Simulation summary

- LaFeSi$_3$ (I4mm, no. 107): HSE (remark: without LO-TO splitting) highest Γ-point phonon frequency 395 1/cm
- WMoIrCo (Pmmm, no. 47): SevenNet-l3i5 (machine-learned potential) (remark: without LO-TO splitting) highest Γ-point phonon frequency 194 1/cm
- CaCuRuGe$_2$ (I$\bar{4}$m2, no. 119): HISS (remark: without LO-TO splitting) highest Γ-point phonon frequency 253 1/cm
- Pt$_3$IrSi$_2$ (P$\bar{4}$m2, no. 115): HSE (remark: without LO-TO splitting) highest Γ-point phonon frequency 438 1/cm
- InGa$_2$Al$_3$As$_6$ (P3m1, no. 156): GGA-PBEsol (remark: without LO-TO splitting) highest Γ-point phonon frequency 373 1/cm
- beta-arsenic tritelluride: rVV10 (remark: without LO-TO splitting) highest Γ-point phonon frequency 183 1/cm; vs lab value: highest zone-centre phonon 198.3 cm⁻¹ (powder, 295 K, Raman scattering)
- Ba$_2$ZnSeO$_6$ (Fm$\bar{3}$m, no. 225), +1.2% (001) biaxial strain: vdW-DF3-opt1 (remark: without LO-TO splitting) highest Γ-point phonon frequency 590 1/cm
- GST124 (R3m, no. 160), +0.75% shear, axes [1$\bar{1}$00] and [0001]: r2SCAN+rVV10 (remark: without LO-TO splitting) highest Γ-point phonon frequency 186 1/cm; vs lab value: GeSb2Te4 (alloy, R-3m): highest zone-centre phonon 172.5 cm⁻¹ (film, Raman scattering at 633 nm)
- ordered Hf$_{1.5}$Ti$_{0.5}$Pb (Fmm2, no. 42): GGA-PBEsol (remark: without LO-TO splitting) highest Γ-point phonon frequency 245 1/cm
- Ba$_2$LaNbO$_6$ (C2/m, no. 12), +2% [100] uniaxial strain, lateral dimensions fixed: GGA-PBEsol (remark: without LO-TO splitting) highest Γ-point phonon frequency 739 1/cm
- AgCuMgSnTe$_4$ (I$\bar{4}$, no. 82), +2% uniaxial strain parallel to [001]: r²SCAN (remark: without LO-TO splitting) highest Γ-point phonon frequency 256 1/cm
- Li$_3$Cu (Pmm2, no. 25): HSE (remark: without LO-TO splitting) highest Γ-point phonon frequency 423 1/cm
- InAl$_2$NP$_2$ (Imm2, no. 44), pressure: 8 GPa: r²SCAN (remark: without LO-TO splitting) highest Γ-point phonon frequency 779 1/cm
- Ta2Mo3 (R-3m): HSE (remark: without LO-TO splitting) highest Γ-point phonon frequency 256 1/cm
- GaAl$_2$N$_2$As (P2$_1$, no. 4): r²SCAN (remark: without LO-TO splitting) highest Γ-point phonon frequency 668 1/cm
- CsRbLi$_4$BiSb (Pmm2, no. 25), pressure: 8 GPa: vdW-DF2 (remark: without LO-TO splitting) highest Γ-point phonon frequency 446 1/cm